First-principles data

## δ-Al3Ni2 (P-3m1)
GGA-PBEsol results
DOS within ~0.2 eV of E_F: 0.260 states/eV per atom

## BeCN2 (I-4m2), +4.5% biaxial strain in the (001) plane
optB86b-vdW results
computed energy gap: 3.85 eV

## Cs3SO4F (P-43m)
SevenNet-l3i5 (machine-learned potential) results
speed of sound (longitudinal, polycrystalline): 3.153 km/s
polycrystalline shear wave velocity: 1.712 km/s
Debye temperature (elastic): 196.7 K

## Ag5Pd (P-62m)
r2SCAN+rVV10 results
DOS within ~0.2 eV of E_F: 0.263 states/eV per atom

## ordered HgSe0.5Te0.5 (P3m1)
SG4 results
E_f: -0.13 eV per atom

## AgCsF5 (C2/m)
HSE results
remark: doubtful: it includes the strain energy of another functional's geometry
E_f: -1.44 eV per atom

## Al2SrC2 (P-3m1)
GGA-PBEsol results
elastic stiffness c13: 48.64 GPa
elastic stiffness c33: 256.7 GPa
elastic stiffness c44: 100.9 GPa
polycrystalline Poisson's ratio ν (Hill average): 0.164
speed of sound (longitudinal, polycrystalline): 8.142 km/s
polycrystalline shear wave velocity: 5.162 km/s

## IrBaCl6 (R-3m)
SCAN results
DOS within ~0.2 eV of E_F: 0.438 states/eV per atom
spin polarization near the Fermi level: -90.36 %
maximum local spin moment: 0.564 Bohr magnetons

## Ru2Cu (P-6m2), on the lattice of Ru2Rh
r²SCAN results
DOS within ~0.2 eV of E_F: 0.664 states/eV per atom
spin polarization near the Fermi level: -0.50 %
maximum local spin moment: 1.046 Bohr magnetons

## Al3InSb2As2 (Cm), biaxial ε_∥ = -0.8%, (010) plane
GGA-PBEsol results
energy difference ΔE with respect to the unstrained lattice: 1.151 meV/atom
average in-plane normal stress (+ tensile, − compressive): -0.876 GPa

## C15 Cr2Nb, biaxial ε_∥ = +1%, (001) plane
MACE-MPA-0 (machine-learned potential) results
volume per atom: 14.2 Å³ per atom
experiment: unstrained Cr2Nb (Fd-3m): volume = 14.13 Å³/atom (diffraction)

## Ni2LaAlAs2 (P-3m1)
HSE results
volume per atom: 16.6 Å³ per atom

## ZnBaGe (P63/mmc), biaxial ε_∥ = +0.8%, (0001) plane
optB88-vdW results
DOS within ~0.2 eV of E_F: 0.252 states/eV per atom

## Pd2Cr3 (Fmmm)
HSE results
computed energy gap: 0.00 eV

## Mg2YPd3 (P4/mmm)
PET-MAD-S 1.6 (machine-learned potential) results
elastic stiffness c44: 36.85 GPa
polycrystalline Poisson's ratio ν (Hill average): 0.334
speed of sound (longitudinal, polycrystalline): 4.180 km/s
polycrystalline shear wave velocity: 2.089 km/s
Debye temperature (elastic): 267.3 K

## Mg3BeO4 (I-42m)
RPA@r2SCAN results
E_f: -2.88 eV per atom

## Ir3Ru2NiSc6 (C2/m)
r²SCAN results
E_f: -0.90 eV per atom

## SrMgAu2Sn2 (P-3m1)
optPBE-vdW results
DOS within ~0.2 eV of E_F: 0.377 states/eV per atom

## CuSbSn (F-43m)
PET-OMAD-S (machine-learned potential) results
E_f: 0.04 eV per atom

## LiNaTe (P4/nmm)
HSE results
computed energy gap: 3.11 eV

## Al4InN2As3 (R3m), using the InGa4N2As3 cell parameters
HSE results
DOS within ~0.2 eV of E_F: 0.054 states/eV per atom

## HfSiGe2O8 (Cmm2)
PET-MAD-S 1.6 (machine-learned potential) results
compression modulus: 246 GPa

## KTaF6 (potassium hexafluorotantalate) (Fm-3m)
SCAN results
E_f: -3.45 eV per atom

## K2GeMoN4 (I-4)
RPA@r2SCAN results
E_f: -0.31 eV per atom